- monoclinic ordered Zn0.25Cd0.5Hg0.25S0.75Se0.25 (Pm, #6): HSE06 calculated band gap 1.39 eV
- Li2MgSiSe4 (I-4): r2SCAN50 calculated band gap 6.30 eV
- BaCdO2 (Pnma), on the lattice of SrCdO2: r2SCAN+D4 calculated band gap 1.67 eV
- cubic CuMoHf2 (Fm-3m, #225), on the lattice of Hf2MoPd: r2SCAN calculated band gap 0.00 eV
- zinc-blende AlN: HSEsol calculated band gap 4.49 eV; vs measured: band gap = 5.34 eV (zinc blende, indirect)
- rhombohedral Ga2Se2Te (R-3m, #166), +1% biaxial strain in the (0001) plane, other dimensions held: SCAN calculated band gap 0.00 eV
- orthorhombic ordered In0.25Ga0.5Al0.25 (Pmmm, #47): PBEsol calculated band gap 0.00 eV
- trigonal Zr2HfC3 (P3m1, #156), -1.6% biaxial strain in the (0001) plane: mTASK calculated band gap 1.04 eV
- trigonal ordered TiMoSe2.5Te1.5 (P3m1, #156), on the lattice of W2Mo2Se5Te3: N12-SX calculated band gap 0.00 eV
- Mg2HgZn2S5 (R3m), on the lattice of Mg2HgZn2Se5: HSEsol calculated band gap 1.61 eV
- orthorhombic MoMn3 (Immm, #71), -0.8% biaxial strain in the (001) plane: optB86b-vdW calculated band gap 0.00 eV
- anatase-type ZrO2 (I41/amd), at 4 GPa: HSE06 calculated band gap 5.64 eV; vs measured: ZrO2 (phase not stated) at ambient pressure: band gap = 5.6 eV (nominal reported gap)
- antifluorite Rb2O: DD-r2SCANH calculated band gap 3.79 eV
- cubic perovskite MgCsCl3: HSE06 calculated band gap 5.44 eV; vs measured: MgCsCl3 (P63/mmc): band gap = 8.5 eV
- monoclinic ordered Sn0.625Si0.375 (Cm, #8): r2SCAN (remark: doubtful: the gap is so narrow that the bands may be crossed or inverted) calculated band gap 0.11 eV
- tetragonal In2MgGeN4 (I-42m, #121), -1.5% biaxial strain in the (100) plane: PBEsol calculated band gap 0.85 eV
- monoclinic ordered AuAlSe0.5S1.5 (C2, #5), on the lattice of Ag2Al2SeS3: HLE17 calculated band gap 2.30 eV
- InAl2N2P (Cm): HSE06 calculated band gap 0.00 eV
- monoclinic ordered In0.5Ga0.5Al2N2P (Cm, #8): HSE12s calculated band gap 0.00 eV
- tetragonal ordered Mg0.4Hg0.2Zn0.4Te (I-4m2, #119), at 1.5 GPa: HISS+SOC calculated band gap 2.00 eV
- orthorhombic AuNb3 (Cmmm, #65): rev-vdW-DF2 calculated band gap 0.00 eV; vs measured: AuNb3 (A15, Pm-3n): band gap = 0 eV (a metal, no gap)
- rhombohedral MoLa6O12 (R-3, #148), +1.5% biaxial strain in the (10-10) plane, other dimensions held: TM calculated band gap 2.59 eV
- monoclinic ordered AgIn0.5Ga0.5SeTe (C2, #5): MS-PBEl calculated band gap 0.34 eV
- chalcopyrite AgGaSe2 (I-42d): TASK calculated band gap 1.50 eV; vs measured: band gap = 1.83 eV